| Crystal | Symmetry | System | Theory | Remark | Result | experiment |
|---|---|---|---|---|---|---|
| LiF | - | - | DFT (PBEsol) | - | lattice constant a 4.008 angstrom | a = 4.028 Å (single crystal, from 2d of (200)) |
| cubic LuH2 | - | - | SCAN | - | longitudinal wave velocity v_l 4.50 km/s; transverse sound velocity v_t 2.65 km/s; T_D 399 K | Debye temperature 361 K |
| Sr-åkermanite (Sr2MgSi2O7) | - | - | RPBE | - | calculated smallest direct band-gap energy E_g,dir 4.85 eV | - |
| C15 ZrMo2 | Fd-3m | - | SCAN | - | bulk modulus 199 GPa | bulk modulus 200.4 GPa |
| CdCl2-type MnCl2 | - | - | BLYP | it relaxed far from the starting structure; in its own antiferromagnetic order | magnetic moment per atom 0.0 μB/atom | - |
| Cu3Mg(OH)6Cl2 | P-3m1 | - | vdW-DF-cx | - | ΔH_f -1.1 eV per atom | - |
| CdI2-type CoBr2 | - | structure optimized with r2SCAN+rVV10+U | r²SCAN+U+rVV10 with independent particles and HSE06's gap, where absorption reaches 1 per μm | - | calculated E_g,opt 3.87 eV | CoBr2 (P-3m1): band gap 3.0 eV (film, 1 layer, scanning tunnelling spectroscopy) |
| Mo3Sb7 | Im-3m | - | PBE+D3 | - | longitudinal wave velocity v_l 4.77 km/s; transverse sound velocity v_t 2.58 km/s; T_D 306 K | Debye temperature 283 K (polycrystal, calorimetric, relaxation calorimetry) |
| EuGa2Se4 | Fddd | - | r²SCAN+D3 | - | lattice constant a 12.747 angstrom; lattice parameter b 21.223 angstrom; cell length c 21.428 angstrom | a = 12.736, b = 21.336, c = 21.579 Å (diffraction, on the paper's own axes) |
| BaMnF4 | Cmc21 | - | BEEF-vdW | - | modulus of elasticity in shear (isotropic) 19.7 GPa; Young's modulus (isotropic average) 52.2 GPa; ν_iso 0.325; C11 110 GPa; C12 32.5 GPa; C13 50.3 GPa | - |
| B2 YIr | - | - | SCAN | - | Ir spin magnetic moment m_s 0.08 μB | - |
| Y3Sc2Al3O12 garnet | - | - | r²SCANh | - | ΔH_f -3.7 eV per atom | - |
| rock salt CoO | - | - | rev-vdW-DF2 | - | Co spin magnetic moment m_s 2.31 μB | ordered moment 3.8 μB (for Co, bulk) |
| alpha-Sr3(PO4)2 | - | - | RPBE | - | modulus of elasticity in shear (isotropic) 24.7 GPa; Young's modulus (isotropic average) 65.7 GPa; ν_iso 0.330; C11 109 GPa; C12 55.4 GPa; C13 31.7 GPa | - |
| alpha-Na2MoO4 | - | - | B3LYP | - | ε_s 7 | static permittivity 4.1 (α, ceramic, at 13.394 GHz, sintered at 660 °C) |
| KBaB5O9 | P21/c | at the r²SCAN equilibrium geometry | G₀W₀@PBE | - | calculated smallest direct band-gap energy E_g,dir 8.02 eV | - |
| Eu2ZnGe2OS6 | P-421m | - | DFT (PBE) | - | volume per atom 23 Å^3/atom | - |
| Pb4Ga4GeS12 | P-421c | - | RPBE | - | lattice constant a 13.248 angstrom; cell length c 6.570 angstrom | a = 12.673, c = 6.128 Å |
| wurtzite-derived ZnSiN2 | - | - | r²SCAN-L | - | ΔH_f -0.9 eV per atom | - |
| 1T-SnS2 | - | - | r2SCAN meta-GGA | - | ΔH_f -0.5 eV per atom | formation enthalpy -167 kJ/mol (298 K) |
| β-Mg2Si | - | - | optB88-vdW | - | bulk modulus 54 GPa | bulk modulus 55 GPa (Voigt average from measured stiffnesses) |
| cubic NiO | - | cell and ions relaxed in r2SCAN+U | G₀W₀@r²SCAN | - | calculated VBM–CBM gap 3.7 eV | band gap 3.6 eV |
| LaCuOS | P4/nmm | - | B3LYP | - | calculated VBM–CBM gap 3.2 eV | band gap 3.1 eV (ZrCuSiAs type, direct) |
| Pb4(BO3)2(SO4) | P21/c | - | vdW-DF-cx | - | lattice constant a 6.925 angstrom; lattice parameter b 15.873 angstrom; cell length c 9.562 angstrom; angle β between lattice vectors a and c 109.94 deg | - |